Calculations on ReMoSe4 (space group P21/m) with PBE+D3(BJ) yield a crystal density of 8.294 g/cc, an average nearest-neighbor distance ⟨d_NN⟩ of 2.514 Å, a unit-cell parameter a of 5.890 Å, a b-axis length of 3.259 Å, a lattice constant c of 12.54 Å and a conventional-cell β of 95.99 deg.
With LDA, we obtain for GaGeSbTe4 (space group I-4m2) a crystal density of 6.575 g/cc, an average nearest-neighbor distance ⟨d_NN⟩ of 2.872 Å, a unit-cell parameter a of 5.863 Å, a lattice constant c of 11.38 Å and a ⟨d_NN⟩ (Ga site, 6-fold coordination) of 2.891 Å.
With PBE, we obtain for fluorite-type cobalt disilicide ((001) plane strained biaxially by +1.5%) a crystal density of 4.914 g/cc, an average nearest-neighbor distance ⟨d_NN⟩ of 2.329 Å, a shortest Si–neighbor distance in the first coordination shell of 2.329 Å, a longest center-to-vertex distance in the Si coordination polyhedron of 2.329 Å and a lattice strain perpendicular to the (001) planes of -1.823 %. Experimentally, unstrained CoSi2 (cubic, Fm-3m) has a density of 4.95 g/cm³.
With PBEsol, we obtain for WPb2 (space group P6_222) a crystal density of 15.29 g/cc, an average nearest-neighbor distance ⟨d_NN⟩ of 2.958 Å, a unit-cell parameter a of 5.458 Å, a lattice constant c of 7.553 Å and a ⟨d_NN⟩ (Pb site, 10-fold coordination) of 3.082 Å.
With PBE+D3(BJ), we obtain for WMoS4 (space group P-6m2) a crystal density of 6.513 g/cc, an average nearest-neighbor distance ⟨d_NN⟩ of 2.403 Å, a unit-cell parameter a of 3.151 Å, a lattice constant c of 12.10 Å and a ⟨d_NN⟩ (Mo site, 6-fold coordination) of 2.399 Å.
With rev-vdW-DF2, we obtain for FeS (iron(II) sulfide) (space group P4/nmm) a crystal density of 4.607 g/cc, an average nearest-neighbor distance ⟨d_NN⟩ of 2.165 Å, a unit-cell parameter a of 3.571 Å, a lattice constant c of 4.969 Å and a ⟨d_NN⟩ (S site, 4-fold coordination) of 2.165 Å. Experiment gives it a density of 4.3 g/cm³ (mackinawite, natural mineral, minor Ni, calculated from X-ray cell) and a = 3.674, c = 5.033 Å (tetragonal).
With PBE, we obtain for In2GaAs3 (space group P3m1) a crystal density of 5.239 g/cc, an average nearest-neighbor distance ⟨d_NN⟩ of 2.583 Å, a unit-cell parameter a of 4.275 Å, a lattice constant c of 10.50 Å and a ⟨d_NN⟩ (As site, 4-fold coordination) of 2.621 Å.
With rev-vdW-DF2, we obtain for GaBNP (space group P3m1) a crystal density of 4.021 g/cc, an average nearest-neighbor distance ⟨d_NN⟩ of 1.947 Å, a unit-cell parameter a of 3.104 Å, a lattice constant c of 12.42 Å and an average Ga-site bond length (first coordination sphere) of 2.251 Å.
With PBE, we obtain for In3AlSbAs3 (space group Pmm2) a crystal density of 5.023 g/cc, an average nearest-neighbor distance ⟨d_NN⟩ of 2.608 Å, a unit-cell parameter a of 4.390 Å, a b-axis length of 8.728 Å, a lattice constant c of 6.194 Å and a ⟨d_NN⟩ (As site, 4-fold coordination) of 2.657 Å.
With PBE, we obtain for AlBP2 (space group R3m) a crystal density of 2.569 g/cc, an average nearest-neighbor distance ⟨d_NN⟩ of 2.105 Å, a unit-cell parameter a of 3.538 Å, a lattice constant c of 35.69 Å and a ⟨d_NN⟩ (Al site, 4-fold coordination) of 2.296 Å.
With PBE, we obtain for SnZrSiO6 (space group P2) a crystal density of 2.984 g/cc, an average nearest-neighbor distance ⟨d_NN⟩ of 1.775 Å, a unit-cell parameter a of 5.632 Å, a b-axis length of 6.387 Å, a lattice constant c of 5.778 Å and a conventional-cell β of 116.6 deg.
Calculations on CdMg3SSe3 (space group R3m) with PBEsol yield a crystal density of 3.670 g/cc, an average nearest-neighbor distance ⟨d_NN⟩ of 2.513 Å, a unit-cell parameter a of 8.346 Å, a lattice constant c of 10.22 Å and a ⟨d_NN⟩ (Mg site, 4-fold coordination) of 2.539 Å.
Calculations on CsCu2Cl3 (space group Cmcm) with PBE yield a crystal density of 3.544 g/cc, an average nearest-neighbor distance ⟨d_NN⟩ of 2.542 Å, a unit-cell parameter a of 9.955 Å, a b-axis length of 13.13 Å, a lattice constant c of 5.252 Å and an average Cl-site bond length (first coordination sphere) of 2.404 Å. Experiment gives CsCu2Cl3 (Cmcm) a = 9.49, b = 11.88, c = 5.61 Å (diffraction, on the paper's own axes).
Calculations on BaAs2 (space group P6/mmm) with PBE yield a crystal density of 5.524 g/cc, an average nearest-neighbor distance ⟨d_NN⟩ of 2.963 Å, a unit-cell parameter a of 4.631 Å, a lattice constant c of 4.647 Å and a ⟨d_NN⟩ (As site, 3-fold coordination) of 2.674 Å.
Calculations on HfZrSiO6 (space group P3m1) with PBE yield a crystal density of 7.188 g/cc, an average nearest-neighbor distance ⟨d_NN⟩ of 2.001 Å, a unit-cell parameter a of 3.585 Å, a lattice constant c of 8.172 Å and a ⟨d_NN⟩ (Si site, 8-fold coordination) of 2.036 Å.
Calculations on Mg2Sn2S3Se (space group Cm) with PBEsol yield a crystal density of 4.452 g/cc, an average nearest-neighbor distance ⟨d_NN⟩ of 2.665 Å, a unit-cell parameter a of 13.34 Å, a b-axis length of 3.900 Å, a lattice constant c of 6.692 Å and a conventional-cell β of 98.86 deg.
With PBEsol, we obtain for Ge4Te3Se (space group Pm-3m) a crystal density of 6.313 g/cc, an average nearest-neighbor distance ⟨d_NN⟩ of 2.914 Å, a unit-cell parameter a of 5.827 Å and a ⟨d_NN⟩ (Ge site, 6-fold coordination) of 2.914 Å.
Calculations on PtZn (space group R-3m) with r2SCAN yield a crystal density of 14.78 g/cc, an average nearest-neighbor distance ⟨d_NN⟩ of 2.639 Å, a unit-cell parameter a of 2.866 Å, a lattice constant c of 12.33 Å and a ⟨d_NN⟩ (Zn site, 12-fold coordination) of 2.753 Å.
With PBE, we obtain for Au4SSe (space group Amm2) a crystal density of 9.629 g/cc, a b-axis length of 4.633 Å and an average Au-site bond length (first coordination sphere) of 2.764 Å.
Calculations on KBi2 (space group Fd-3m) with r2SCAN yield a crystal density of 6.988 g/cc, an average nearest-neighbor distance ⟨d_NN⟩ of 3.568 Å, a unit-cell parameter a of 9.542 Å and a ⟨d_NN⟩ (K site, 16-fold coordination) of 4.000 Å. When it is measured, a = 9.5 Å (C15 (Cu2Mg type)).
Calculations on zinc blende lead selenide with PBEsol yield a crystal density of 6.082 g/cc, an average nearest-neighbor distance ⟨d_NN⟩ of 2.938 Å, a unit-cell parameter a of 6.786 Å and a ⟨d_NN⟩ (Pb site, 4-fold coordination) of 2.938 Å. In the lab, PbSe (NaCl type, Fm-3m) shows a density of 8.274 g/cm³ (300 K).
With r2SCAN, we obtain for TiNb2N3 (space group I4/mmm) a crystal density of 7.362 g/cc, an average nearest-neighbor distance ⟨d_NN⟩ of 2.129 Å, a unit-cell parameter a of 3.083 Å, a lattice constant c of 13.08 Å and a ⟨d_NN⟩ (Ti site, 6-fold coordination) of 2.145 Å.
With PBEsol, we obtain for NaH2OCl (space group Cmcm) a crystal density of 1.848 g/cc, an average nearest-neighbor distance ⟨d_NN⟩ of 1.490 Å, a unit-cell parameter a of 7.944 Å, a b-axis length of 8.367 Å, a lattice constant c of 8.267 Å and a ⟨d_NN⟩ (Na site, 2-fold coordination) of 2.347 Å.
With PBE, we obtain for Hf2TaNbC4 (space group Cmmm) a crystal density of 11.91 g/cc and an average nearest-neighbor distance ⟨d_NN⟩ of 2.272 Å.
Calculations on Mn2CoNi (space group P4/mmm) with PBEsol yield a crystal density of 8.195 g/cc, an average nearest-neighbor distance ⟨d_NN⟩ of 2.458 Å, a unit-cell parameter a of 2.856 Å, a lattice constant c of 5.652 Å and a ⟨d_NN⟩ (Mn site, 14-fold coordination) of 2.628 Å.
Calculations on AlInO3 (space group R-3) with r2SCAN yield a crystal density of 5.988 g/cc, an average nearest-neighbor distance ⟨d_NN⟩ of 1.935 Å, a unit-cell parameter a of 5.098 Å, a lattice constant c of 14.03 Å and a ⟨d_NN⟩ (Al site, 6-fold coordination) of 1.930 Å.
Calculations on PbBeSSe (space group P63mc) with rev-vdW-DF2 yield a crystal density of 6.082 g/cc, an average nearest-neighbor distance ⟨d_NN⟩ of 2.381 Å, a unit-cell parameter a of 3.694 Å, a lattice constant c of 15.12 Å and a ⟨d_NN⟩ (Be site, 4-fold coordination) of 2.235 Å.
Calculations on CuGaTe2 (copper gallium telluride) (space group R-3m) with PBE yield a crystal density of 7.008 g/cc, an average nearest-neighbor distance ⟨d_NN⟩ of 2.812 Å, a unit-cell parameter a of 4.032 Å, a lattice constant c of 19.62 Å and a ⟨d_NN⟩ (Ga site, 6-fold coordination) of 2.915 Å. In experiments on CuGaTe2 (chalcopyrite, I-42d), the density is 5.99 g/cm³.
Calculations on vacancy-ordered double perovskite cesium tellurium chloride (space group Fm-3m) ((001) plane strained biaxially by +2%) with PBEsol yield a crystal density of 3.477 g/cc, an average nearest-neighbor distance ⟨d_NN⟩ of 2.800 Å, a shortest Cl–neighbor distance in the first coordination shell of 2.540 Å, a longest center-to-vertex distance in the Cl coordination polyhedron of 2.549 Å and a lattice strain perpendicular to the (001) planes of -1.740 %. In the lab, unstrained Cs2TeCl6 (cubic, Fm-3m) shows a density of 3.51 g/cm³.
With PBE+D3(BJ), we obtain for MoTaS2Se2 (space group P3m1) a crystal density of 7.158 g/cc, an average nearest-neighbor distance ⟨d_NN⟩ of 2.476 Å, a unit-cell parameter a of 3.290 Å, a lattice constant c of 12.35 Å and a ⟨d_NN⟩ (Ta site, 6-fold coordination) of 2.516 Å.
Calculations on MoSn2 (space group P6_422) with PBE yield a crystal density of 9.269 g/cc, an average nearest-neighbor distance ⟨d_NN⟩ of 2.917 Å, a unit-cell parameter a of 5.253 Å, a lattice constant c of 7.497 Å and a ⟨d_NN⟩ (Mo site, 10-fold coordination) of 2.986 Å.
Calculations on L12 PdAu3 with PBEsol yield a crystal density of 17.72 g/cc, an average nearest-neighbor distance ⟨d_NN⟩ of 2.848 Å, a unit-cell parameter a of 4.028 Å and a ⟨d_NN⟩ (Au site, 12-fold coordination) of 2.848 Å.